[SCAN+rVV10] CuCoSnSe4 (space group Imma), +3% biaxial strain in the (001) plane: calculated electronic band gap = 0.36 eV
[DFT (PBEsol)] WO2 (space group Fm-3m): density = 12.22 g/cm^3, average distance from each atom to its closest neighbor = 2.119 angstrom, lattice parameter along the a axis = 4.895 angstrom, shortest W–X distance (X any atom) = 2.119 angstrom [experiment: WO2 (MoO2 type, monoclinic, P21/c): density 10.82 g/cm³ (X-ray)]
[GW (G0W0 from r²SCAN)] trigonal Ba₃SSe₂ (space group P3̄m1): calculated minimum direct energy gap = 3.658 eV
[r²SCAN+D3(BJ)] orthorhombic ZrSe₃ (space group Cmcm), -3% (010) biaxial strain, out-of-plane dimension fixed: average distance from each atom to its closest neighbor = 2.542 angstrom, shortest Zr nearest-neighbour distance = 2.723 angstrom, first-shell Zr bond distance (max.) = 2.813 angstrom
[DFT (PBEsol)] monoclinic ZnCa₂Sb₂ (space group C2/m): formation energy per atom = -0.72 eV per atom
[HSEsol] tetradymite-type Bi₂Se₂Te: calculated minimum direct energy gap = 1.261 eV, median photon energy of the optical transitions = 2.784 eV [experiment: Bi2Se2Te (alloy, R-3m): band gap 0.25 eV (ARPES at 10-80 K)]
[GFN1-xTB (tight binding)] tetragonal Pt₈Ti (space group I4/mmm), [110] axis strained uniaxially by -1%: energy relative to the unstrained structure = 0.356 meV atom⁻¹, uniaxial stress (tension positive) = -0.715 GPa
[DFT (r2SCAN)] orthorhombic Lu₄AsTe₃ (space group Cmmm), pressurized to 1 GPa: calculated electronic band gap = 0.00 eV
[DFT-LDA] orthorhombic GaCuZn₂Se₄ (space group Fmm2): V/N = 21.9 Å³/atom
[rev-vdW-DF2] trigonal PtSnZrS₆ (space group P3m1): hole eff. mass (directional harmonic avg.) = 1.315 mₑ
[DFT (r2SCAN)] monoclinic WHfO₅ (space group C2/m), Cm ordering, 86% unlike pairs: density = 7.451 g/cm^3, average distance from each atom to its closest neighbor = 1.890 angstrom, lattice parameter along the a axis = 7.721 angstrom, lattice parameter b = 7.770 angstrom, unit-cell edge length c = 6.857 angstrom, angle between the a and c axes of the conventional cell = 106.6 deg
[MACE-MPA-0 (machine-learned potential)] monoclinic NbTlBa₂O₆ (space group C2/m): bulk modulus B0 = 115 GPa
[r²SCAN+D3(BJ)] monoclinic MoTa₄Se₁₀ (space group Cm): density of states N(E) averaged over approximately EF ± 0.4 eV = 0.411 states/eV per atom
[BEEF-vdW] triclinic GaAl₂Zn₃Au₃Ti₃ (space group P1̄): density of states N(E) averaged over approximately EF ± 0.4 eV = 0.621 states/eV per atom
[WC] trigonal MnHgMg₂Te₄ (space group P3m1) (remark: not the ground state): V/N = 32.9 Å³/atom
[hybrid DFT (HSE06)] cubic RhCuRb₂F₆ (space group Fm3̄m): calculated electronic band gap = 2.22 eV
[SG4] POF (space group P21), +1.2% uniaxial strain along [001]: CBM effective mass = 1.42 mₑ
[DFT (r2SCAN)] tetragonal PtWHf₂ (space group P4/mmm): density of states N(E) averaged over approximately EF ± 0.2 eV = 0.634 states/eV per atom, ⟨vF⟩ = 4.753 10⁵ m/s, Voigt–Reuss–Hill shear modulus = 69.99 GPa, VRH-averaged elastic modulus E = 187.1 GPa, C11 = 272.8 GPa, C12 = 174.0 GPa
[optB88-vdW] tetragonal VF₅ (space group P4/n) (remark: doubtful): CBM effective mass = 8.75 mₑ
[DFT (r2SCAN)] monoclinic IrFeLaSi₂ (space group C2): formation energy per atom = -0.81 eV per atom
[r²SCAN+D3(BJ)] C3H6N8 (space group P-1), at 1 GPa: lattice parameter along the a axis = 6.069 angstrom, density = 1.882 g/cm^3, average distance from each atom to its closest neighbor = 1.165 angstrom, shortest N nearest-neighbour distance = 1.014 angstrom, first-shell N bond distance (max.) = 1.418 angstrom, relative volume change = -3.938 %
[r²SCAN+rVV10] Mo2SSe2Te (space group P3m1), +3% biaxial strain in the (0001) plane: out-of-plane strain normal to (0001) = -1.375 %
[PET-OMat-S (machine-learned potential)] orthorhombic CoIr₂Mo (space group Ama2): Voigt–Reuss–Hill shear modulus = 149.9 GPa, VRH-averaged elastic modulus E = 381.8 GPa, ν (Hill average) = 0.273, longitudinal sound velocity vl (polycrystalline) = 5.435 km s⁻¹, vt (polycrystal) = 3.036 km s⁻¹, Debye temperature ΘD from the average sound velocity = 419.9 K
[r²SCANh] trigonal GaAgP₂Se₆ (space group P3̄1c): calculated minimum direct energy gap = 1.577 eV [experiment: GaAgP2Se6 (α, orthorhombic, Pbca): band gap 2.6 eV]